Mg2AgO6I [R3], Zn substituting for Ag, 1 in 4 by HSE06 (remark: doubtful) => computed largest eigenvalue gap in the neighborhood of the Fermi level 1.685 eV
alpha-TeO2 [P41212], Mn substituting for Te, 1 in 16 by HISS => computed largest eigenvalue gap in the neighborhood of the Fermi level 3.045 eV, computed energy gap between occupied and unoccupied states 3.045 eV, total spin moment per cell 3 Bohr magnetons, largest on-site spin moment 2.580 Bohr magnetons [measured: undoped TeO2 (P41212): band gap = 3.58 eV (powder, 295 K, diffuse reflectance)]
orthorhombic CdHgZn2Se4 [Pmm2, no. 25] by HSE06 => computed largest eigenvalue gap in the neighborhood of the Fermi level 1.313 eV, computed energy gap between occupied and unoccupied states 1.313 eV
CsFeS2O8 [P-3], N substituting for O (2-fold site), 12.5% N by r2SCAN (remark: not the ground state) => computed largest eigenvalue gap in the neighborhood of the Fermi level 2.721 eV, computed energy gap between occupied and unoccupied states 0.930 eV
orthorhombic In3Ga3As5Sb [Pmm2, no. 25] by HISS => computed largest eigenvalue gap in the neighborhood of the Fermi level 0.729 eV, computed energy gap between occupied and unoccupied states 0.729 eV
tetragonal Mg2Zn5CdSe8 [I-4m2, no. 119], far configuration by PBEsol+D3(BJ) => computed largest eigenvalue gap in the neighborhood of the Fermi level 1.290 eV, computed energy gap between occupied and unoccupied states 1.290 eV
cubic Ni2GeO4 (nickel germanate) [Fd-3m, no. 227], substitutional H on the O site, 1/16 substitution by r²SCANh => computed largest eigenvalue gap in the neighborhood of the Fermi level 2.075 eV, computed energy gap between occupied and unoccupied states 2.075 eV, total spin moment per cell 15 Bohr magnetons, largest on-site spin moment 1.728 Bohr magnetons
orthorhombic PBr5 (phosphorus pentabromide) [Pbcm, no. 57], neutral P-site vacancy, 48-atom simulation cell by PBEsol => computed largest eigenvalue gap in the neighborhood of the Fermi level 0.888 eV, computed energy gap between occupied and unoccupied states 0.191 eV
rhombohedral Ba2PbB6O12 [R-3, no. 148], neutral O-site vacancy (next to 2 B), 42-atom simulation cell by HSE06 => computed largest eigenvalue gap in the neighborhood of the Fermi level 4.727 eV, computed energy gap between occupied and unoccupied states 4.727 eV
monoclinic K3CaHP2O8 [C2/m, no. 12] by MS-B86bl => computed largest eigenvalue gap in the neighborhood of the Fermi level 5.957 eV, computed energy gap between occupied and unoccupied states 5.957 eV
MgSiO3 [Imm2] by DD-RSH-CAM => computed largest eigenvalue gap in the neighborhood of the Fermi level 8.520 eV, computed energy gap between occupied and unoccupied states 8.520 eV [measured: MgSiO3 (enstatite, Pbca): band gap = 8.8 eV (300 K, normal-incidence specular reflectance)]
HfWO5 [Cc], Ta substituting for W, 1 in 4 by B3PW91 => computed largest eigenvalue gap in the neighborhood of the Fermi level 2.113 eV, computed energy gap between occupied and unoccupied states 1.978 eV, total spin moment per cell 1 Bohr magnetons, largest on-site spin moment 0.642 Bohr magnetons